Simulation summary

Na12Au2CuAgO8 in Amm2, -3% biaxial strain in the (001) plane / DFT (PBE) / calculated band gap 1.56 eV
fluorite-type CoSi2 / PW91 (remark: without LO-TO splitting) / highest zone-center phonon frequency 330 cm⁻¹
Al2SeS in P-6m2 / PET-OMAD-S+D3(BJ) (machine-learned potential) / formation energy -0.74 eV per atom
ThPd2Si2 in I4/mmm, +2.4% biaxial strain in the (001) plane / r2SCAN meta-GGA / calculated band gap 0.00 eV
WSSe, atomically thin sheet, +1.5% biaxial strain in its plane / Stillinger-Weber (force field) (remark: without LO-TO splitting) / highest zone-center phonon frequency 483 cm⁻¹
Li2TaNbO6 in C2, -0.75% biaxial strain in the (001) plane / SevenNet-0 (machine-learned potential) / energy relative to the unstrained cell 0.925 meV/atom / mean in-plane stress, positive in tension -1.594 GPa
SC16 GaAs in Pa-3 / PET-OMAD-S (machine-learned potential) / shear modulus (Hill average) 37.99 GPa / Young's modulus (Hill average) 94.11 GPa / elastic constant C11 108.1 GPa / elastic constant C12 35.98 GPa / elastic constant C44 39.35 GPa / Poisson's ratio (Hill average) 0.239 [experiment: GaAs (F-43m): shear modulus = 46.6 GPa, Young's modulus = 117 GPa, Poisson's ratio = 0.24]
YLu3Ni4Sb4 in P-43m, at 9 GPa / MACE-MPA-0 (machine-learned potential) (remark: without LO-TO splitting) / highest zone-center phonon frequency 240 cm⁻¹
Mg14CuCoO16 in P4/mmm / DFT (PBEsol) (remark: doubtful) / density of states within about 0.4 eV of the Fermi level 0.215 states/eV per atom / spin polarisation near the Fermi level -46.27 % / largest spin moment on one atom 2.341 μB
Ga3Al5N8 in Cm, -1% biaxial strain in the (001) plane / DFT (PBE) / mean electron effective mass 0.30 electron masses
HfZrTiN3 in P3m1 / DFT-LDA / density of states within about 0.2 eV of the Fermi level 0.340 states/eV per atom
Y2CoAgBi2 in R3m, +1% biaxial strain in the (0001) plane / DFT (PBEsol) / energy relative to the unstrained cell 1.963 meV/atom / mean in-plane stress, positive in tension 1.394 GPa